{"compound": "cubic perovskite strontium metasilicate", "system": "silicon-site rhenium, 1 in 8", "method": "mBJ", "computed widest gap in the density of states around E_F [eV]": 2.623, "computed energy gap between occupied and unoccupied states [eV]": 2.623}
{"compound": "M-yttrium orthotantalate", "space_group": "No. 15", "method": "DD-RSH-CAM", "computed widest gap in the density of states around E_F [eV]": 7.104, "computed energy gap between occupied and unoccupied states [eV]": 7.104, "experimental value": "band gap = 5.0 eV (transmittance)"}
{"compound": "Al5NP4", "space_group": "No. 82", "system": "neutral aluminum vacancy (next to 4 P), 30-atom cell", "method": "M05-2X", "computed widest gap in the density of states around E_F [eV]": 3.046, "computed energy gap between occupied and unoccupied states [eV]": 3.046, "net spin magnetisation per cell [Bohr magnetons]": 3, "largest on-site spin moment [Bohr magnetons]": 0.324}
{"compound": "Ge3Zr2TiO9", "space_group": "P3", "method": "DFT-HSE06", "computed widest gap in the density of states around E_F [eV]": 3.613, "computed energy gap between occupied and unoccupied states [eV]": 3.613}
{"compound": "Zn6STe5", "space_group": "No. 6", "system": "zinc-site mercury (site 5 of 6), 1 in 12", "method": "DFT-HSE06", "computed widest gap in the density of states around E_F [eV]": 1.534, "computed energy gap between occupied and unoccupied states [eV]": 1.534}
{"compound": "Mg2GaAl3O8", "space_group": "No. 160", "method": "r2SCAN0", "computed widest gap in the density of states around E_F [eV]": 6.693, "computed energy gap between occupied and unoccupied states [eV]": 6.693}
{"compound": "Pb6S2SeTe3", "space_group": "No. 5", "method": "M11", "computed widest gap in the density of states around E_F [eV]": 5.652, "computed energy gap between occupied and unoccupied states [eV]": 5.652}
{"compound": "CsBeBr3", "space_group": "No. 160", "system": "neutral bromine vacancy, 35-atom cell", "method": "DFT-HSE06", "computed widest gap in the density of states around E_F [eV]": 2.651, "computed energy gap between occupied and unoccupied states [eV]": 2.341, "net spin magnetisation per cell [Bohr magnetons]": 1, "largest on-site spin moment [Bohr magnetons]": 0.166}